Computed values

According to PBE, tetragonal Pt₃Nb₄P₈ (space group P-4m2) (on the lattice of Nb4Ni3P8) has a mean NN distance of 2.460 Å and an average distance from the Pt site to the atoms in its nearest-neighbour shell of 2.453 Å.
According to PET-OMat-S (machine-learned potential), orthorhombic Pd₂Co₃Ge₂Si₃ (space group Cmmm) (at 8 GPa) has an atomic volume of 12.5 A^3/atom.
According to PBE, hexagonal Ca₄MnS₅ (space group P-6m2) has a formation energy of -1.71 eV/atom.
At the rev-vdW-DF2 level, orthorhombic ordered GeTe₀.₅Se₀.₅ (space group Pmc2₁) (-1.2% uniaxial strain along [100]) shows a longest Te bond length in the first coordination shell of 2.823 Å and a mean transverse strain ε_trans of 0.472 %.
At the CHGNet 0.3.0 (machine-learned potential) level, monoclinic Ni₃RuSi₄ (space group Pm) (+0.5% biaxial strain in the (001) plane) shows an atomic volume of 12.6 A^3/atom.
At the rev-vdW-DF2 level, hexagonal MoSeTe (space group P-6m2) shows a cell parameter a of 3.422 Å, a unit cell dimension c of 13.59 Å, a ρ of 7.291 g/cm³ and a mean NN distance of 2.642 Å.
Experiment gives HfO2 (phase not stated) a formation enthalpy of -271.1 kcal/mol, or -3.919 eV/atom (298 K). According to LDA, ferroelectric orthorhombic HfO₂ (remark: doubtful: it includes the strain energy of another functional's geometry) has a formation energy of -3.88 eV/atom.
At the PBEsol level, cubic Al₂Y (space group Fd-3m) (at 0.5 GPa) shows a N(E) within ~0.2 eV of EF of 0.612 states/eV per atom.
According to PBE+D3(BJ), KF (space group Fm-3m) (+1% uniaxial strain along [111]) has a ΔE vs. the undeformed cell of 0.211 meV/atom and a uniaxial stress (tension positive) of 0.358 GPa.
According to GFN1-xTB (tight binding), rhombohedral TiVCN (space group R3m) (-1% uniaxial strain along [1-100]) has a ΔE vs. the undeformed cell of 0.660 meV/atom and a uniaxial stress (tension positive) of -3.105 GPa.
According to PBEsol, Sc2V2GeSi (space group P4mm) (+1% uniaxial strain along [100]) has a net spin moment of 0.12 Bohr magnetons per atom.
According to PBEsol, trigonal TiSiC₂ (space group P3m1) (P3m1 order with 25% unlike pairs) (remark: doubtful: it includes the strain energy of another functional's geometry) has a relative energy E_rel (reference: P63mc ordering) of -47.84 meV/atom.
As measured, unstrained Ge (Fd-3m) has a volume of 22.64 Å³/atom (298 K, diffraction). According to GFN1-xTB (tight binding), Ge (space group Ia-3) (-2% biaxial strain in the (111) plane) has an atomic volume of 22.1 A^3/atom.
According to HSE06@PBE, a two-dimensional structure of CdPSe₃ (+1% biaxial strain in its plane) has a calculated minimum direct band gap of 2.542 eV.
In experiments on unstrained Fe0.25Co0.25Ni0.25Pt0.25 (alloy, Fm-3m), the saturation moment per atom is 1.464 μB (magnetization isotherm at 50 K). At the LDA level, orthorhombic NiPtCoFe (space group Pmmm) (-2.4% biaxial strain in the (010) plane) shows a net spin moment of 1.34 Bohr magnetons per atom.
According to LDA, rutile-type IrO₂ has a N(E) within ~0.2 eV of EF of 0.496 states/eV per atom.
According to PBE, trigonal AuKO₂ (space group P-3m1) has a N(E) within ~0.2 eV of EF of 0.496 states/eV per atom and an average vF of 2.606 10⁵ m/s.
At the r2SCAN level, tetragonal MoCSi (space group I4mm) shows an atomic volume of 12.5 A^3/atom.
At the GFN1-xTB (tight binding) level, stage-2 LiC₁₂ shows an atomic volume of 8.5 A^3/atom.
Measurements on unstrained CrLiS2 (P-3m1) find an ordered moment of 2.26 μB (for Cr, by neutron scattering). At the r2SCAN level, monoclinic CrLiS₂ (space group C2/m) (-1.6% biaxial strain in the (001) plane) shows a maximum site-projected spin moment of 2.847 Bohr magnetons.
At the PBE level, cubic SnCdLu (space group F-43m) shows an atomic volume of 27.0 A^3/atom.
According to PBE+U, orthorhombic VSnLa₃O₈ (space group Cmcm) has a maximum site-projected spin moment of 0.000 Bohr magnetons.
According to LDA, monoclinic Al₄P₂AsSb (space group Cm) (on the lattice of Ga4P2AsSb) (remark: doubtful) has an electron effective mass of 0.32 m0.
At the PBE level, tetragonal SnZrCa₂O₆ (space group P4/mmm) (at 7.5 GPa) shows a dilatation ΔV/V of -4.344 %.
In the lab, Ag (Fm-3m) shows a C44 of 46.1 GPa, a Poisson's ratio of 0.38 (298 K), a longitudinal speed of sound of 3600 m/s (typical value), a transverse speed of sound of 1.61 km/s (polycrystal, 295 K) and a Debye temperature of 227 K (from the heat capacity). According to PBE, Ag has an elastic tensor component C44 of 43.40 GPa, a Poisson's ratio (Voigt–Reuss–Hill average) of 0.365, a longitudinal wave speed cL in a polycrystal of 3.465 km/s, an aggregate shear-wave velocity VS of 1.596 km/s and an elastic Debye temperature θD of 203.8 K.
According to HSE06@PBE, monoclinic ordered Ge₀.₈₁₂₅Si₀.₁₈₇₅ (space group Cm) (-1.5% uniaxial strain along [010], other dimensions held) has a calculated band gap Eg of 0.69 eV.
At the PBE+D3(BJ) level, monoclinic Ga₃In₃S₂Se₄ (space group Cm) (-2.25% biaxial strain in the (001) plane, other dimensions held) shows a calculated band gap Eg of 0.60 eV.
According to PBE, orthorhombic Ti₂ZrPb₃O₉ (space group Cmm2) (at 7.5 GPa) has an atomic volume of 13.0 A^3/atom.
At the SevenNet-0 (machine-learned potential) level, W3MoO12 (space group P4) (+2% uniaxial strain along [001]) shows a ΔE vs. the undeformed cell of 2.689 meV/atom and a uniaxial stress (tension positive) of 2.767 GPa.
According to PBE, Pd6MoSi6 (space group P6/mmm) has a formation energy of -0.26 eV/atom.
At the GFN1-xTB (tight binding) level, trigonal ordered WSe₁.₇₅Te₀.₂₅ (space group P3m1) (-2.4% biaxial strain in the (0001) plane) (remark: without LO-TO splitting) shows a top zone-centre optical mode of 319 cm^-1.
At the r2SCAN level, CsCl-type LaCd shows a N(E) within ~0.2 eV of EF of 1.327 states/eV per atom, an average vF of 2.990 10⁵ m/s, a Hill shear modulus of 19.11 GPa, a Hill-averaged Young's modulus of 50.36 GPa, an elastic tensor component C11 of 57.37 GPa and an elastic tensor component C12 of 40.27 GPa.